The (11-20) surface of HfMoN2 (P-6m2) (9.0 Å film) was studied in GGA-PBEsol, where its E<sub>vac</sub> − E<sub>F</sub> equals 2.95 eV.
Within DFT-LDA, a nanosheet of Al2 Ge1 I2 Pb1 (No. 156) (2 layers) (remark: doubtful) is found to have an E<sub>vac</sub> − E<sub>F</sub> of 4.07 eV.
The (110) face of Al1 Co1 Rh1 Ti1 (No. 99) (8.5 Å film) was studied in GGA-PBE, where its E<sub>vac</sub> − E<sub>F</sub> equals 4.45 eV.
Within GGA-PBE, a nanosheet of S2 Si1 Ta2 (No. 166) (1 layer) is found to have an E<sub>vac</sub> − E<sub>F</sub> of 5.07 eV.
Within revPBE, the (100) face of La1 Mn1 Si1 (No. 129) (10.0 Å film) is found to have an E<sub>vac</sub> − E<sub>F</sub> of 2.68 eV. When La1 Mn1 Si1 (P4/nmm) is measured, the work function is 3.2 eV.
Within GGA-PBEsol, a film, in (11-20) orientation, of Cu1 Ti1 (about 8 Å thick, with Nb for the outermost Ti) is found to have an E<sub>vac</sub> − E<sub>F</sub> of 3.81 eV.
Within GGA-PBEsol, the (001) face of B27 iron monoboride (9.9 Å film) is found to have an E<sub>vac</sub> − E<sub>F</sub> of 4.85 eV. As measured, FeB (Pnma) has a work function of 3.6 eV.
The (010) face of Ag1 Se1 (No. 15) (4.1 Å film) was studied in GGA-PBE, where its E<sub>vac</sub> − E<sub>F</sub> equals 5.15 eV.
The (001) surface of Fe2CoO3 (I4/mmm) (6.3 Å film) was studied in GGA-PBE, where its E<sub>vac</sub> − E<sub>F</sub> equals 3.39 eV.
The (0001) surface of C40 CrSi2 (P6222) (10.6 Å film) was studied in GGA-PBEsol (remark: doubtful), where its E<sub>vac</sub> − E<sub>F</sub> equals 4.33 eV. When CrSi2 (C40, P6222) is measured, the work function is 3.9 eV.
Within GGA-PBEsol, a (10-10) film of LiAuSn (about 8 Å thick, with Zn for the outermost Sn) is found to have an E<sub>vac</sub> − E<sub>F</sub> of 3.93 eV.
Within GGA-PBEsol, a nanosheet of Nb2 Pd1 S6 is found to have an E<sub>vac</sub> − E<sub>F</sub> of 5.67 eV.
The (110) face of rock-salt yttrium bismuthide (8.8 Å film) was studied in GGA-PBEsol, where its E<sub>vac</sub> − E<sub>F</sub> equals 3.85 eV.
A film, in (100) orientation, of Co4 Fe2 Ni1 (about 10 Å thick (on the ordered crystal's own axes), with Pt for the outermost Co) was studied in GGA-PBE, where its E<sub>vac</sub> − E<sub>F</sub> equals 5.10 eV.
Within GGA-PBEsol, the (110) face of Cr1 H1 Ti1 (No. 38) (8.7 Å film) (remark: doubtful) is found to have an E<sub>vac</sub> − E<sub>F</sub> of 3.58 eV.
The (11-20) surface of Y2C electride (R-3m) (7.2 Å film) was studied in GGA-PBE, where its E<sub>vac</sub> − E<sub>F</sub> equals 2.78 eV. When Y2C (R-3m) is measured, the work function is 2.9 eV (polycrystal, photoelectron spectroscopy).
The (010) face of ordered Sn<sub>0.5</sub>Si<sub>2.5</sub>C (No. 8) (7.1 Å film) was studied in GGA-PBE, where its E<sub>vac</sub> − E<sub>F</sub> equals 4.68 eV.
The (100) face of copper antimony disulfide (No. 31) (5.8 Å film) was studied in GGA-PBE, where its E<sub>vac</sub> − E<sub>F</sub> equals 4.20 eV. When CuSbS2 (Pnma) is measured, the work function is 4.82 eV (surface cleaned in vacuo, no thermal treatment, Sb- and S-rich surface, XPS).
Within GGA-PBE, the (100) face of Ni1 W2 (No. 139) (8.0 Å film) is found to have an E<sub>vac</sub> − E<sub>F</sub> of 4.04 eV.
The (11-20) surface of VNbN2 (P3m1) (7.8 Å film) was studied in GGA-PBE, where its E<sub>vac</sub> − E<sub>F</sub> equals 3.88 eV.
Within r2SCAN+rVV10, the (001) face of Si4 Ti1 V1 (No. 13) (8.1 Å film) is found to have an E<sub>vac</sub> − E<sub>F</sub> of 4.23 eV.
Within r2SCAN+D3(BJ), a (001) film of Sr2AuC (about 10 Å thick, with Al for the outermost Au) is found to have an E<sub>vac</sub> − E<sub>F</sub> of 2.30 eV.
A nanosheet of Mg1 Sn1 Te4 Ti1 (No. 160) (1 layer) was studied in rVV10 (remark: doubtful), where its E<sub>vac</sub> − E<sub>F</sub> equals 5.00 eV.
Within GGA-PBE, B<sub>C</sub> in a sheet of carbon (3.12% B) (remark: doubtful) is found to have an E<sub>vac</sub> − E<sub>F</sub> of 4.96 eV.